crystal	symmetry	functional	Eg (r2SCAN, no SOC) [eV]	measured
K3BeF5	I4/mcm	r2SCAN	7.34	-
Ca2AsN3	Cmce	r2SCAN	3.19	-
C9H14N4O3	Pc	r2SCAN	3.51	-
CaGa2Se4	I422	r2SCAN	2.07	-
K3H2I3	C2/m	r2SCAN	4.93	-
Sn3BrF5	P21/c	r2SCAN	3.41	-
NaZnGaF6	P-31c	r2SCAN	5.77	-
Ba2In2O5	C2/c	r2SCAN	1.32	Ba2In2O5 (Ima2): optical gap 2.94 eV (at an unstated temperature, by diffuse reflectance spectroscopy, on a polycrystal)
Cs3Pb2PaS6	C2/m	r2SCAN	1.87	-
MgPd3O6	Cmmm	r2SCAN	0.50	-
Nb3TeI7	P3m1	r2SCAN	0.63	-
Fr2KGa3F12	R-3m	r2SCAN	6.47	-
CH4N6	P21/c	r2SCAN	4.28	-
Na2BaNb2O7	Imm2	r2SCAN	2.87	-
Ba2Sr4N3I3	P-3m1	r2SCAN	1.27	-
In2GeS4	Pnma	r2SCAN	0.91	-
Na2AgYF6	P2_1/c	r2SCAN	3.33	-
Zr2Pt2GaBi	I-42d	r2SCAN	1.08	-
Rb4PtO2	R-3m	r2SCAN	1.32	-
GeP2	Pbam	r2SCAN	1.20	-
C3H7NO2S	P21/c	r2SCAN	4.55	-
Li2GeWO6	R3	r2SCAN	3.29	-
C14H18O2	P-1	r2SCAN	3.00	-
Na2BeGeS4	I-4	r2SCAN	3.32	-